Simulation summary

NiMn2O4 (space group Imma) by r²SCAN+U shifted to the HSE06 gap => computed absorption onset relative to the band gap 0.41 eV, direct-transition absorption onset at α = 10 × 10⁴ cm⁻¹ 1.95 eV, optical absorption coefficient for vertical transitions at a wavelength of 589 nm 15 per μm, ideal solar cell efficiency for a 0.5 μm thick absorber with direct absorption only 19.8 %
Lu2NiSn6 (space group Cmmm) by r2SCAN => volume per atom 23 Å^3/atom; vs expt.: volume 23.24 Å³/atom (diffraction)
Cs2AgF6 (space group I4/mmm) by r²SCAN shifted to the HSE06 gap => static refractive index n(0) 1.68, optical dielectric constant 2.84, index of refraction at 589 nm 1.64, zero-frequency electronic birefringence Δn(0) 0.009, birefringence at a wavelength of 589 nm 0.206, direct-transition absorption onset at α = 1 × 10⁴ cm⁻¹ 2.00 eV
monoclinic Sn₂TaSe₆ (space group C2/m) by r²SCAN+rVV10 => real part of the dielectric function at 633 nm 5.5, dielectric loss factor ε″ at 633 nm wavelength 11
trigonal HfTa₃Mn₈ (space group P3m1) by r2SCAN => relative change in magnetic moment per unit volumetric strain, (dM/M)/(dV/V) 2.38, bulk modulus (K) 97.0 GPa
CdCoFeF6 (space group P42nm) by r²SCAN+U => saturation magnetisation μ_0M_s 0.10 T
cubic BaAuGa (space group P2₁3) by r2SCAN => shear modulus 17.2 GPa, Young's modulus of elasticity 46.4 GPa, Poisson's ratio 0.35, crystal density 7.93 g/cc, bulk modulus (K) 52.0 GPa, elastic anisotropy (universal index) 0.30
PbPtPuO6 (space group P-31c) by r²SCAN shifted to the HSE06 gap => static refractive index n(0) 2.38, optical dielectric constant 5.68, index of refraction at 589 nm 2.50, zero-frequency electronic birefringence Δn(0) 0.150, birefringence at a wavelength of 589 nm 0.172, Abbe number (νd) 15